DFT results

r²SCAN+D3(BJ) predicts that trigonal TiSnTe4 (P3m1) has a density of states within about 0.2 eV of the Fermi level of 0.428 states/eV per atom.
As measured, unstrained BeO (P42/mnm) has a volume of 6.97 Å³/atom (diffraction). DFT-PBEsol gives β-BeO (ε_[100] = +1.5%, uniaxial) a volume of 7 Å³/atom.
PBEsol+DMFT gives orthorhombic Rb2VCl3F (Immm) (ε_[001] = +1.6%, uniaxial) (remark: not the ground state) a largest lasting moment of a d shell in the paramagnet of 2.970 μB and a largest instantaneous moment of a d shell of 3.021 μB.
DFT-HSE06 gives CaCo2Si2 (I4/mmm) (-2.4% biaxial strain in the (001) plane) (remark: without LO-TO splitting) a top optical phonon of 436 cm-1.
r²SCAN+D3(BJ)-ATM gives tetragonal LaRh2B2C (I4/mmm) a calculated band gap of 0.0 eV.
DFT-r2SCAN predicts that orthorhombic Ba6Cu2AuBi3 (Immm) has a calculated band gap of 0.4 eV.
DFT-HSE06 gives tetragonal Ca3Ru2Au (P4/mmm) (remark: doubtful) an energy of formation of 0.1 eV/atom.
HSE06+D3(BJ) gives monoclinic CoPO4 (C2/m) a highest zone-centre vibration of the computed cell of 852.7 cm⁻¹.
Experiment gives unstrained ZnO (P63mc) a volume of 11.90 Å³/atom (293 K, diffraction). DFT-HSE06 predicts that rock-salt ZnO (Fm-3m) (+1% uniaxial strain along [001]) has a volume of 10 Å³/atom.
DFT-HSE06 predicts that orthorhombic CaCu2In (Pmma) has a calculated band gap of 0.0 eV.
DFT-PBEsol predicts that monoclinic CdMgZnSSe2 (Cc) has a mean electronic relative permittivity of 6.062 and a long-wavelength refractive index (mean over directions) of 2.462.
DFT-PBEsol predicts that rhombohedral PtCoO2 (R-3m) (remark: doubtful: two programs disagree under PBEsol) has a mean Fermi velocity of 6.260 10⁵ m/s.
r²SCAN+rVV10 gives orthorhombic LaNi3Rh2 (Cmmm) a density of states within about 0.2 eV of the Fermi level of 0.966 states/eV per atom.
Experiment gives Cu2SiS3 (wurtzite, P63mc) a density of 3.81 g/cm³ (high-temperature modification). DFT-HSE06 gives orthorhombic Cu2SiS3 (Imm2) a lattice constant a of 3.623 Å, a lattice constant b of 11.00 Å, a lattice constant c of 5.364 Å, a density of 3.906 g/cm³, a mean distance to the nearest neighbour of 2.184 Å and a shortest distance from Si to its first shell of neighbours of 2.085 Å.
DFT-HSE06 predicts that cubic MgTiRuIr (F-43m) has a volume of 14 Å³/atom.
DFT-PBEsol gives tetragonal ordered Mg0.2Cd0.8S (I-4) a mean electronic relative permittivity of 5.751 and a long-wavelength refractive index (mean over directions) of 2.398.